carbonyl sulphide (R3m, rhombohedral), at 3 GPa by optB88-vdW (remark: without LO-TO splitting) => maximum zone-center phonon frequency (no LO-TO splitting) 1949 cm^-1 [lab value: COS (R3m): highest zone-centre phonon = 2004 cm⁻¹ (film, 65 K, infrared transmission at normal incidence)]
SrCaFePbO6 (F-43m, cubic) by CHGNet 0.3.0 (machine-learned potential) (remark: without LO-TO splitting) => maximum zone-center phonon frequency (no LO-TO splitting) 659 cm^-1
Pd3Cd4 (Immm) by MACE-MPA-0 (machine-learned potential) (remark: without LO-TO splitting) => maximum zone-center phonon frequency (no LO-TO splitting) 154 cm^-1
MnIr2Sn (Fm-3m) by DFT (PBEsol) (remark: without LO-TO splitting) => maximum zone-center phonon frequency (no LO-TO splitting) 212 cm^-1